First-principles data

CsCrSe2 (R-3m), neutral Cs vacancy, 52-atom cell by r²SCAN => avg. 1NN radial relaxation around the defect (+ outward, − inward) -0.084 Å, maximum displacement of a host atom from its unrelaxed position 0.170 Å
Ga8Al4As2BiSb9 (P3m1), middle pair by GGA-PBEsol => defect–defect interaction energy (negative if attractive) -0.086 eV
orthorhombic ZrIrGa2 (Cmcm, #63) by BLYP (remark: doubtful: it includes the strain energy of another functional's geometry) => E_f -0.6 eV/atom
cubic Sc6In2N (Fm-3m, #225), neutral indium self-interstitial (In_i), 36-atom cell, chemical potentials of the pure elements by HSE (remark: doubtful: it includes the strain energy of another functional's geometry) => defect formation enthalpy ΔHf 2.8 eV
monoclinic KH3Cu2Se2O10 (C2/m, #12), neutral hydrogen vacancy (V_H) (2-fold site), supercell size: 36 atoms by r2SCAN+D3(BJ) (remark: doubtful) => total spin moment per cell 5 μB
orthorhombic Mg2PN3 (Cmc2_1, #36), silver substituting for magnesium (Ag_Mg), 1 out of 16 by LDA => theoretical widest band gap in the vicinity of the Fermi level 2.743 eV, theoretical energy gap between occupied and unoccupied states 0.000 eV [experimental value: undoped Mg2PN3 (Cmc21): band gap 5.0 eV (powder, diffuse reflectance)]
Mg2LaAg (F-43m) by LDA => DOS near EF (about ±0.4 eV) 0.613 states/eV per atom
cubic Nb2VMo(1 1 0) surface (Fm-3m, #225), 11.2 Å thick film by HSE => DOS near EF (about ±0.2 eV) 0.931 states/eV per atom
cubic AgAuPdSn (F-43m, #216) by GGA-PBEsol => DOS near EF (about ±0.2 eV) 0.371 states/eV per atom, avg. Fermi velocity vF 8.984 10⁵ m/s, second-order elastic constant C11 135.5 GPa, second-order elastic constant C12 136.1 GPa, second-order elastic constant C44 52.27 GPa
tetragonal CaZnCl4 (I4_1/a, #88) by GGA-PBEsol (remark: doubtful) => hole eff. mass (directional harmonic avg.) 1.522 m_0
tetragonal ScAlAs2S8 (P-4, #81) by r2SCAN+D3(BJ)-ATM => atomic volume 25 Å³/atom
AlVO4 (Pnc2), Br substituting for O (next to 2 Al and 1 V), 1 in 16 by r2SCAN+D3(BJ)-ATM (remark: doubtful: differences from other cells or methods may come from unequal k-meshes, smearings or other settings) => largest on-site spin moment 0.764 μB
laurite (ruthenium(IV) sulfide) by GGA-PBEsol => theoretical E_gap 0.5 eV [experimental value: band gap 1.4 eV]
hexagonal Ti10Ga3As3 (P-62m, #189), neutral titanium vacancy (V_Ti) (next to 3 As, 3 Ga and 2 Ti), 48-atom cell, chemical potentials of the pure elements by r2SCAN+SOC (remark: doubtful: it includes the strain energy of another functional's geometry) => defect formation enthalpy ΔHf 2.2 eV
hexagonal Zr2Fe3Si(10-10) surface (P6_3/mmc, #194), 12.8 Å thick film by N12 => E_vac − EF 3.5 eV
monoclinic Cu2HfSSe2 (C2/m, #12) by HSE => atomic volume 21 Å³/atom
hexagonal diiron silicide(10-10) surface (P-62m, #189), 5.6 Å thick film by GGA-PBEsol => DOS near EF (about ±0.2 eV) 0.976 states/eV per atom, near-EF spin polarization -54.48 %, largest on-site spin moment 2.408 μB
orthorhombic Ti2VO6(0 0 1) surface (Pnnm, #58), 12.4 Å thick film by r²SCAN => electron affinity 3.9 eV
tetragonal Sr3Ga2O6 (I4/mmm, #139) by GGA-PBEsol => atomic volume 14 Å³/atom
monoclinic In4AsSb3 (C2/m, #12) by PET-OMat-S (machine-learned potential) (remark: without LO-TO splitting) => highest-frequency Γ mode without LO–TO splitting 118 cm-1
trigonal Ca2H3Br (P-3m1, #164) by PET-OMat-S (machine-learned potential) => atomic volume 15 Å³/atom
tetragonal Rh3Pt (I4/mmm, #139) by GGA-PBEsol => DOS near EF (about ±0.2 eV) 1.449 states/eV per atom, avg. Fermi velocity vF 4.290 10⁵ m/s
Cr5MnSi2 (P-4m2) by LDA => DOS near EF (about ±0.4 eV) 0.778 states/eV per atom
monoclinic Cu2HgSnS2Se2 (C2, #5), bromine substituting for sulfur (Br_S), 1 out of 8 by PBEsol+D3(BJ) (remark: doubtful: it includes the strain energy of another functional's geometry) => substitutional energy 0.5 eV
triclinic CaSn2S5 (P-1, #2) by HSE => lattice parameter a 6.904 Å, b 7.137 Å, c 9.049 Å, mass per unit volume 3.704 g/cm3, mean nearest-neighbour (NN) spacing 2.469 Å, smallest interatomic separation 2.379 Å
Ni2AgAl3 (P4/mmm), (110) surface, 8.1 Å film by LDA => DOS near EF (about ±0.2 eV) 0.460 states/eV per atom
orthorhombic dimagnesium silicate (Cmc2_1, #36), rhenium substituting for magnesium (Re_Mg) (4-fold site), 1 out of 12 by r2SCAN+D3(BJ) (remark: doubtful: it includes the strain energy of another functional's geometry) => substitutional energy 8.9 eV
orthorhombic Ge2STe (Pmc2_1, #26), atomically thin sheet, 4 monolayers by HISS (remark: doubtful) => ionization potential (IP) 4.1 eV
triclinic Ca2AgTeO6 (P1, #1), neutral silver self-interstitial (Ag_i), 30-atom cell, chemical potentials of the pure elements by r²SCAN (remark: doubtful: it includes the strain energy of another functional's geometry) => defect formation enthalpy ΔHf 0.7 eV
Ti2Co3Si (P63/mmc), (10-10) surface, 8.3 Å film by r²SCAN => surface energy per unit area 2.9 J/m^2
tetragonal TmAu2(0 0 1) surface (I4/mmm, #139), 9.0 Å thick film by SevenNet-l3i5 (machine-learned potential) => surface energy per unit area 0.9 J/m^2
orthorhombic TaNbW6 (Imm2, #44) by r²SCAN => theoretical E_gap 0.0 eV